| Compound | Space group | expt. | Functional | Volume [Å³ per atom] |
|---|---|---|---|---|
| half-Heusler NbRhSn | - | volume 19.21 Å³/atom (diffraction) | DFT-HSE06 | 19.2 |
| ZnAl2SnN4 | I-4, #82 | - | DFT-PBEsol | 11.8 |
| CsScTe2 | Ama2, #40 | - | DFT-r2SCAN | 50.4 |
| Mn2B2Si | Cmmm, #65 | - | r2SCAN+rVV10 | 8.3 |